Computed values

According to AM05, K2CuIn3Se6 (C2/c) has a V/N of 29.6 Å³/atom. In the lab, it shows a volume of 28.88 Å³/atom (293 K, diffraction).

At the revPBE+D3 level, cubic cerium(IV) oxide shows a V/N of 13.4 Å³/atom. Experimentally, it has a volume of 13.19 Å³/atom (295 K, diffraction).

At the BEEF-vdW level, intermetallic CaMg₂Bi₂ (P3̄m1, no. 164) shows a V/N of 31.5 Å³/atom. Experiment gives it a volume of 29.57 Å³/atom (173 K, diffraction).

According to rVV10, B33 ZrPt has a V/N of 19.9 Å³/atom. In the lab, ZrPt (Pm-3m) shows a volume of 18.13 Å³/atom (diffraction).

According to vdW-DF-cx, TbVO4 (I41/amd) has a V/N of 13.4 Å³/atom. In experiments on TbVO4 (I41/amd), the volume is 13.44 Å³/atom (diffraction).

According to r2SCANh, Tl₂TeBr₆ (P4/mnc, no. 128) has a V/N of 33.9 Å³/atom. Experimentally, Tl2TeBr6 (P4/mnc) has a volume of 33.10 Å³/atom (diffraction).

According to DFT-LDA, B2 ScAu has a V/N of 18.3 Å³/atom. In experiments on it, the volume is 19.14 Å³/atom (diffraction).

According to PBE0, La2Zr2O7 (Fd-3m) has a V/N of 14.2 Å³/atom. Measurements on it find a volume of 14.35 Å³/atom (diffraction).

At the r²SCAN level, yellow-phase CsSnI3 (Pnma) shows a V/N of 45.5 Å³/atom. Measurements on CsSnI3 (Pnma) find a volume of 43.59 Å³/atom (300 K, diffraction).

According to rVV10, holmium diboride (P6/mmm, no. 191) has a V/N of 12.1 Å³/atom. Experimentally, it has a volume of 11.85 Å³/atom (diffraction).

According to GGA-PBE, In4(P2S6)3 (P21/c) has a V/N of 26.5 Å³/atom. In the lab, it shows a volume of 22.39 Å³/atom (diffraction).

At the revTPSS level, Th3P4-type La₃Te₄ shows a V/N of 31.8 Å³/atom. As measured, it has a volume of 31.88 Å³/atom (diffraction).

At the revPBE level, silver tungsten oxide (Pnn2, no. 34) shows a V/N of 15.8 Å³/atom.

According to r²SCAN, alpha-potassium hydrogen fluoride (I4/mcm, no. 140) has a V/N of 13.3 Å³/atom. When it is measured, the volume is 13.68 Å³/atom (diffraction).

According to rVV10, alpha-antimony(III,V) oxide has a V/N of 13.7 Å³/atom. Measurements on it find a volume of 12.83 Å³/atom (diffraction).

At the revPBE level, cesium copper niobium selenide (Cs₂CuNbSe₄) (Fddd, no. 70) shows a V/N of 38.6 Å³/atom. In the lab, it shows a volume of 33.39 Å³/atom (293 K, diffraction).

At the B3LYP level, AuCu3-type LaPd₃ shows a V/N of 19.8 Å³/atom. Experimentally, it has a volume of 18.98 Å³/atom (diffraction).

At the r2SCAN+D3 level, KH (Fm-3m) shows a V/N of 22.0 Å³/atom. Experiment gives it a volume of 23.15 Å³/atom (diffraction).

At the HSE06+D3 level, olivine-type lithium nickel phosphate (remark: D3 may have made this false) shows a V/N of 9.6 Å³/atom. Measurements on it find a volume of 9.81 Å³/atom (diffraction).

At the PBE0 level, NaCl-type lanthanum monoselenide shows a V/N of 28.0 Å³/atom. When it is measured, the volume is 27.82 Å³/atom (diffraction).

According to r2SCANh, α-lithium iridate (C2/m, no. 12) has a V/N of 8.8 Å³/atom.

According to HSE06+D3, La₃CuO₂S₃ (Pnma, no. 62) has a V/N of 18.4 Å³/atom. As measured, La3CuO2S3 (Pnma) has a volume of 19.20 Å³/atom (diffraction).

At the revPBE+D3 level, rock-salt hafnium monocarbide (Fm3̄m, no. 225) shows a V/N of 12.3 Å³/atom.

At the PBE+D3 level, tetragonal zinc phosphide shows a V/N of 18.0 Å³/atom. When it is measured, the volume is 18.59 Å³/atom (diffraction).